Simulation summary

With GGA-PBEsol, we obtain for the (001) surface of Cu3Al2 intermetallic (#12) (4.2 Å thick layer) an electronic density of states near the Fermi level (within about 0.2 eV) of 0.453 states/eV per atom. With LDA, we obtain for ordered In0.75Ga0.25Te (#6) a computed direct band gap of 0.146 eV. Calculations on the (001) surface of tetragonal BaO2 (I4/mmm) (3.4 Å film) with GGA-PBE (remark: doubtful: it includes the strain energy of another functional's geometry) yield a surface energy per unit area of 0.22 J m⁻². With RPBE, we obtain for the (110) surface of B2 NiAl (Pm-3m) (12.2 Å film) a WF of 4.66 eV. In the lab, the (110) surface of NiAl (Pm-3m) shows a work function of 4.8 eV (single crystal, (110) face). Calculations on MgAg (R-3m) with MACE-MPA-0 (machine-learned potential) yield an atomic volume of 18.5 Å³ per atom. Measurements on MgAg (Pm-3m) find a volume of 16.85 Å³/atom (diffraction). With GGA-PBE, we obtain for the (101) surface of Hf2Ga intermetallic (#140) (8.3 Å thick layer) a mean nearest-neighbour (NN) spacing of 2.773 Å, a slab thickness between the outermost nuclei of 6.625 Å and a minimum nearest-neighbour distance of 2.669 Å. With GGA-PBEsol, we obtain for the (010) surface of In2STe2 (#8) (8.5 Å thick layer) an electron affinity (EA) of 4.21 eV. With GGA-PBEsol, we obtain for WMoGeSi3 (P4mm) an electronic density of states near the Fermi level (within about 0.2 eV) of 0.103 states/eV per atom.